Within r²SCAN+SOC, W-site Sc (Sc$_{W}$) in tungsten digermanide in I4/mmm (substituted fraction x = 1/9) is found to have a density of electronic states g(E) within roughly 0.4 eV on either side of the Fermi level of 0.263 states/eV per atom. Within DFT (PBEsol), a CdHg$_2$Zn$_2$Se$_5$(100) slab in Imm2 (film 4.2 angstroms in thickness) is found to have an ionization potential (IP) of 5.29 eV. Within mBEEF, a CrB-type YGe(110) slab (film 15.8 angstroms in thickness) is found to have a density of electronic states g(E) within roughly 0.2 eV on either side of the Fermi level of 0.604 states/eV per atom. Within HISS, a Ti$_5$In$_2$Sn(100) slab in I4/mmm (film 10.3 angstroms in thickness) is found to have a density of electronic states g(E) within roughly 0.2 eV on either side of the Fermi level of 0.642 states/eV per atom. Within DFT (r2SCAN), Sn$_2$BiSbSe$_4$S in Cm is found to have a mean atomic volume of 28.9 A^3/atom. Within DFT (PBEsol), the neutral N vacancy (V$_{N}$) in Ti$_3$SiCN in P-3m1 (48-atom simulation cell) is found to have a density of electronic states g(E) within roughly 0.4 eV on either side of the Fermi level of 0.366 states/eV per atom. Cr-site vanadium in LaCrFeP$_2$ in I-4m2 (substituted fraction x = 1/5) was studied in DFT (PBEsol), where its density of electronic states g(E) within roughly 0.4 eV on either side of the Fermi level equals 0.794 states/eV per atom, its electron spin polarization in an energy window around E$_F$ equals -9.18 %, its net spin magnetization integrated over the cell equals 12.08 μ_B and its highest spin moment of any atom equals 1.445 μ_B. Within PBEsol+DMFT, BaCrS2 in P4/nmm is found to have a max. long-lived d moment (PM state) of 3.821 μ_B and a highest instantaneous on-site magnetic moment of the d electrons of 3.936 μ_B. La-site Sr (Sr$_{La}$) in LaIr$_2$Al$_3$ in P6/mmm (substituted fraction x = 1/6) was studied in hybrid DFT (HSE06) (remark: doubtful: it includes the strain energy of another functional's geometry), where its energy of substitution equals 1.34 eV. A neutral La interstitial (La$_{i}$) in La$_2$YNi in Pnma (32-atom simulation cell) was studied in DFT (PBEsol), where its maximum host-atom displacement Δr$_{max}$ equals 0.502 Å. Within HSE12s, a thin (11-20)-oriented layer of HgAsP (film thickness ~9 Å, plane indexed on the ordered lattice, N replacing the outermost P atoms) is found to have a theoretical energy band gap of 0.64 eV. Pb$_5$SnTe$_6$ in C2/m was studied in WC (remark: doubtful), where its conduction-band effective mass equals 0.13 m0. Within DFT (PBEsol), the neutral Ar interstitial (Ar$_{i}$) in Cs$_2$TaOCl$_5$ in I4mm (supercell size: 36 atoms, reference: pure elements) is found to have a formation energy E$_f$ of 0.73 eV. Within HISS, a nanosheet of Sn$_3$ZnO$_4$ in Amm2 (2 layers thick) (remark: doubtful) is found to have an electron affinity (EA) of 2.53 eV. A thin (010)-oriented layer of Au$_4$CuGa (film thickness ca. 11 Å, Miller indices {001} in the underlying tetragonal lattice, Pt substitution at the outermost Au positions) was studied in HSEsol, where its density of electronic states g(E) within roughly 0.2 eV on either side of the Fermi level equals 0.281 states/eV per atom. a TiPtAu(101) slab in P4/nmm (film 9.3 angstroms in thickness) was studied in hybrid DFT (HSE06) (remark: doubtful: it includes the strain energy of another functional's geometry), where its surface formation energy equals 2.27 J/m^2. an YCoAl$_2$(001) slab in Cmcm (film 7.0 angstroms in thickness) was studied in SOGGA, where its density of electronic states g(E) within roughly 0.2 eV on either side of the Fermi level equals 0.553 states/eV per atom. Within DFT (r2SCAN), an AgCd$_2$AlO$_4$(100) slab in I-42m (film 12.6 angstroms in thickness) is found to have a surface formation energy of 1.32 J/m^2. Mn-site Cu (Cu$_{Mn}$) in B2 MnPd in Pm-3m (substituted fraction x = 1/16) was studied in DFT (PBEsol), where its density of electronic states g(E) within roughly 0.4 eV on either side of the Fermi level equals 0.618 states/eV per atom, its electron spin polarization in an energy window around E$_F$ equals -3.54 %, its net spin magnetization integrated over the cell equals 4.736 μ_B and its highest spin moment of any atom equals 3.866 μ_B. Within MACE-MPA-0 (machine-learned potential), Nb2Co3Al in P63/mmc is found to have a formation energy per atom of -0.33 eV atom⁻¹. a copper molybdate-III(001) slab (film 5.8 angstroms in thickness) was studied in hybrid DFT (HSE06) (remark: not the ground state), where its mean nearest-neighbour distance equals 1.821 Å, its z$_{max}$ − z$_{min}$ of the slab's atomic positions equals 4.201 Å and its shortest interatomic distance equals 1.738 Å. A neutral Sr-on-Mg antisite in SrMg2Rh2 in P4/mbm (30-atom cell, from the pure elements) was studied in DFT (PBEsol), where its formation energy E$_f$ equals 1.19 eV. Within SOGGA, a neutral Y vacancy (site 1 of 4) in Y4ScSe7 in Cm (36-atom cell, from the pure elements) (remark: doubtful: it includes the strain energy of another functional's geometry) is found to have a formation energy E$_f$ of 3.88 eV. Cu-site Ni (Ni$_{Cu}$) in L21 TiCu$_2$Al (substituted fraction x = 1/16) was studied in r²SCAN-L, where its density of electronic states g(E) within roughly 0.4 eV on either side of the Fermi level equals 0.424 states/eV per atom. The neutral S vacancy (V$_{S}$) in a sheet of Nb$_2$CSSe (35-atom simulation cell) was studied in DFT (PBEsol), where its density of electronic states g(E) within roughly 0.4 eV on either side of the Fermi level equals 0.301 states/eV per atom. Within hybrid DFT (HSE06), a MoFe$_2$Pt$_3$(110) slab in P4/mmm (film 3.8 angstroms in thickness) (remark: doubtful: it includes the strain energy of another functional's geometry) is found to have a surface formation energy of 2.23 J/m^2. Within DFT (PBEsol), a NbCoGe(001) slab in Pnma (film 7.1 angstroms in thickness) is found to have a work function Φ of 4.23 eV. Within DFT (r2SCAN), a neutral Pd vacancy (next to 11 Cu and 1 Pd) in Pd3Cu13 in Amm2 (32-atom cell, Pd-rich) is found to have a formation energy E$_f$ of 1.69 eV. A neutral Ge interstitial (Ge$_{i}$) in ordered Ge$_{0.875}$Si$_{0.125}$ in Pm (64-atom simulation cell) was studied in DFT (PBEsol) (remark: doubtful), where its net spin magnetization integrated over the cell equals 0.105 μ_B and its highest spin moment of any atom equals 0.018 μ_B. tetragonal tungsten(VI) oxide in P4/ncc was studied in DFT (r2SCAN), where its lattice constant a equals 5.220 Å and its length of lattice vector c equals 7.946 Å. As measured, it has a = 5.288, c = 7.863 Å (diffraction). a Cs$_2$PbF$_2$Cl$_2$(100) slab in I4/mmm (film 7.3 angstroms in thickness) was studied in DFT-LDA, where its electron affinity (EA) equals 1.93 eV. Within BLYP, Mg substituting for Co in Ca3ScCoO6 in R-3c (1 in 4) (remark: doubtful: it includes the strain energy of another functional's geometry) is found to have an energy of substitution of -2.83 eV.